At the DFT code (PBE-D4) level, the ATS-type SiO2 molecular sieve at 8 bar and 360 K (100% Cl2) shows a heat of adsorption of 31.8 kJ/mol, a barrier through the crystal of 2.41 RT and a log10 of the Henry constant in mmol/(g bar) of 1.09.
According to our DFT code (LDA), the TiC/HfO2 (2.1 nm)/SiO2 (0.5 nm) gate stack with 2 Ta in the cap plane, 3 vacancies in the oxygen plane, 4 vacancies in the contact plane and 4 N in the second plane has a threshold voltage of 0.222 V, a log10 of the gate leakage of -3.70 A/cm², a channel charge of 8.33 10¹²/cm², an effective work function of 4.42 eV and a work of separation of 11.0 J/m².
According to r2SCAN+D4, tetragonal hafnium nitride iodide in P4/nmm has a volume of 22.1 Å³ per atom.
At the r2SCAN+rVV10 level, rhombohedral LaGeI in R-3m shows a density of 5.76 g/cm³, an energy above competing phases of 11 meV/atom, a cohesive energy of 4.53 eV/atom and a states at Fermi level of 0.38 per eV per atom.
At the r²SCAN level, Be2PO3(BO3) in P21 shows a volume of 11.5 Å³ per atom.
According to r²SCAN, tetragonal ZrCuSi2 (zirconium copper silicide) in P4/nmm has a density of 5.66 g/cm³, an energy above competing phases of 24 meV/atom, a cohesive energy of 5.26 eV/atom and a states at Fermi level of 0.36 per eV per atom.
At the r2SCAN+rVV10 level, a (331)-oriented surface of cubic Y2IrSn intermetallic in Fm-3m shows a surface energy of 0.88 J/m².
According to PBE, MgCu2-type YPt2 has a formation energy of -1.09 eV per atom.
According to r²SCAN, trigonal Ra2CaF6 (radium calcium fluoride) in P-3 has a magnetic moment of 0.00 μB per atom.
At the DFT code (r2SCAN) level, ZnTe with As impurities at 10^16.15 cm⁻³, grown at 800 °C under conditions corresponding to 0.5 on a scale from anion-poor (0) to anion-rich (1) shows a log10 of the holes per cm³ of 17.99 and a supersaturation of -1.21 eV.
According to our DFT code (LDA), the WC/2.8 nm HfO2/0.4 nm SiO2 gate stack with a capping plane containing 3 Zr has a threshold voltage of 0.143 V, a log10 of the gate leakage of -5.91 A/cm², an effective work function of 4.35 eV and a work of separation of 2.52 J/m².
At the HSE06 level, triclinic UNbO5F in P-1 shows a calculated band gap of 3.78 eV.
At the r²SCAN level, Na2ThAs2 in Pnma shows a density of 5.50 g/cm³, an energy above competing phases of 134 meV/atom and a cohesive energy of 3.69 eV/atom.
At the r²SCAN level, trigonal ReRh2Ir intermetallic in P3m1 shows an energy above competing phases of 52 meV/atom and a states at Fermi level of 0.99 per eV per atom.
At the VASP (PBEsol with hybrid band edges) level, SnO, doped with 10^17.65 cm⁻³ In, grown at 475 °C with anion share 1 (remark: an upper limit) shows a log10 of the compensating charge per cm³ of 12.
According to PBE with harmonic solubility and trapping, hydrogen in palladium with a vacancy concentration of 1000 ppm at 130 °C has a log10 of the apparent Sieverts' constant in mol/(m³ Pa^½) of 2.14.
According to r2SCAN+rVV10, rhombohedral Sn2Bi4TeSe in R3m has an exfoliation energy of 38.5 meV/Å² and an exfoliation energy without the dispersion term of 20.8 meV/Å².
According to HSE06, monoclinic CsWO3(OH) in P21 has a calculated least direct gap of 6.36 eV.
According to r2SCAN+rVV10, tetragonal CsRu2P2 (cesium ruthenium phosphide) in I4/mmm has a formation energy of -0.73 eV per atom.
At the DFT code (r2SCAN) level, WSe2 with Nb impurities at 10^20.7 cm⁻³, grown at 1100 °C under conditions corresponding to 0.6 on a scale from anion-poor (0) to anion-rich (1) (remark: in holes, at the solubility limit) shows a log10 of the doping limit per cm³ of 21.08.
At the r²SCAN level, cubic Rh2BeSi (rhodium beryllium silicide) in Fm-3m shows a density of 8.75 g/cm³, an energy above competing phases of 6 meV/atom, a cohesive energy of 5.69 eV/atom and a states at Fermi level of 0.23 per eV per atom.
At the the study of a defect (r2SCAN, against HSE06's band edges) level, a H interstitial in orthorhombic Li4MgTe3 (lithium magnesium telluride) in Ibca shows a defect's formation energy in mid-gap, under the growth that favours it of 1.64 eV and a formation energy of interstitial H⁺ at the valence-band top of 0.57 eV.
At the r²SCAN level, HfMoO2(PO4)2 in P4/n shows a magnetic moment of 0.00 μB per atom.
At the HSE06 level, Ruddlesden-Popper strontium orthotitanate shows a calculated band gap of 3.52 eV. Experiment gives Sr2TiO4 (I4/mmm) a band gap of 3.5 eV (powder, UV-Vis against BaSO4).
According to HSE (33% exact exchange) with charged-cell correction, GaAs, doped with 10^17 cm⁻³ Zn, grown at 475 °C with anion share 0.33 and 10^−1 bar of hydrogen, annealed at 475 °C has an acceptor level of 0.0236 eV.
According to r²SCAN, a (103)-oriented surface of orthorhombic Ba2CuSi (barium copper silicide) in Pmmn has a work function of 2.77 eV.
According to HSE06, marcasite-type ruthenium diphosphide in Pnnm has a calculated band gap of 1.06 eV. In the lab, it shows an optical gap of 0.8 eV (298 K).
According to r2SCAN+rVV10, orthorhombic KAcRh4As4 (potassium actinium rhodium arsenide) in Cmmm has a magnetic moment of 0.00 μB per atom.
At the DFT code (PBE) level, the Σ5(310) grain boundary in copper with segregated sulfur shows a work of separation of 1.64 J/m², a segregation energy of -1.17 eV per solute, a segregation energy of the least bound solute of -1.17 eV and a boundary expansion of 0.921 Å.
At the r²SCAN level, rhombohedral SnSi4O(AsO4)6 in R-3 shows an electronic permittivity by r2SCAN of 2.67.
According to r²SCAN, trigonal W2CO2 in P3m1 has a density of 12.03 g/cm³, an energy above competing phases of 61 meV/atom, a cohesive energy of 7.12 eV/atom and a states at Fermi level of 0.05 per eV per atom.
At the r²SCAN level, rhombohedral Ba3W2O9 (barium tungsten oxide) in R-3c shows a volume of 14.9 Å³ per atom. Experimentally, Ba3W2O9 (R-3c) has a volume of 14.77 Å³/atom (diffraction).